{"compound": "rock salt lutetium bismuthide", "space_group": "Fm3̄m", "system": "Hf on the Lu site, 12.5% Hf", "method": "PBEsol", "cell parameter a [Å]": 6.095, "avg. dopant–NN distance (6 neighbors) [Å]": 2.998, "volumetric strain based on volume per atom [%]": -1.788}
{"compound": "orthorhombic IrS₂ (iridium(IV) sulfide)", "space_group": "Pnma", "system": "P on the S site (site 4 of 4), 1 in 32", "method": "PBEsol", "cell parameter a [Å]": 19.64, "b [Å]": 3.583, "lattice constant c [Å]": 5.603, "avg. dopant–NN distance (3 neighbors) [Å]": 2.338, "volumetric strain based on volume per atom [%]": -0.222}
{"compound": "MgZn3O4", "space_group": "I-42m", "system": "Fe substituting for Zn (site 2 of 2), 1 in 12", "method": "PBE", "cell parameter a [Å]": 4.634, "lattice constant c [Å]": 9.208, "avg. dopant–NN distance (4 neighbors) [Å]": 1.987, "volumetric strain based on volume per atom [%]": 0.237}
{"compound": "monoclinic SnTiS₂Se₂", "space_group": "P2/m", "system": "Al on the Sn site, 1 in 4", "method": "PBE+D3(BJ)", "cell parameter a [Å]": 5.740, "b [Å]": 3.529, "lattice constant c [Å]": 6.310, "avg. dopant–NN distance (6 neighbors) [Å]": 2.472, "volumetric strain based on volume per atom [%]": -3.048}
{"compound": "rhombohedral ordered Ta₀.₈Nb₀.₂C", "space_group": "R3̄m", "system": "B on the C site (site 2 of 3), 6.67% B", "method": "r2SCAN", "cell parameter a [Å]": 3.164, "lattice constant c [Å]": 38.85, "volumetric strain based on volume per atom [%]": 0.541}
{"compound": "Ti2AlC MAX phase", "space_group": "P63/mmc", "system": "Si substituting for Al, 1 in 8", "method": "PBE", "cell parameter a [Å]": 3.065, "lattice constant c [Å]": 13.62, "avg. dopant–NN distance (12 neighbors) [Å]": 2.947, "volumetric strain based on volume per atom [%]": -1.016}
{"compound": "monoclinic BaNCSCl", "space_group": "P2₁/m", "method": "PBEsol", "cell parameter a [Å]": 5.830, "b [Å]": 4.598, "lattice constant c [Å]": 8.607, "lattice angle β of the conventional cell [deg]": 98.97, "expt.": "a = 5.886, b = 4.658, c = 8.644 Å (single crystal, single-crystal X-ray diffraction, on the paper's own axes)"}
{"compound": "La2GaAlO6", "space_group": "R-3", "system": "Ge substituting for Ga, 1 in 4", "method": "PBE", "cell parameter a [Å]": 5.535, "lattice constant c [Å]": 13.37, "avg. dopant–NN distance (6 neighbors) [Å]": 2.075, "volumetric strain based on volume per atom [%]": 1.395}
{"compound": "wurtzite aluminum nitride", "system": "C on the N site, 25% C", "method": "r2SCAN", "cell parameter a [Å]": 3.107, "lattice constant c [Å]": 5.189, "avg. dopant–NN distance (4 neighbors) [Å]": 1.997, "volumetric strain based on volume per atom [%]": 4.452}
{"compound": "SnSe₂ (tin(IV) selenide)", "system": "atomically thin sheet", "method": "PBE", "cell parameter a [Å]": 3.870, "separation of the outermost nuclei along the surface normal [Å]": 3.192}
{"compound": "orthorhombic AlNaSi", "space_group": "Cmme", "system": "under -1% of biaxial strain in the (110) plane", "method": "PBE", "cell parameter a [Å]": 5.787, "b [Å]": 5.896, "lattice constant c [Å]": 7.275}
{"compound": "orthorhombic PtIrSi₂", "space_group": "Pmc2₁", "method": "PBEsol", "cell parameter a [Å]": 3.543, "b [Å]": 6.020, "lattice constant c [Å]": 5.437}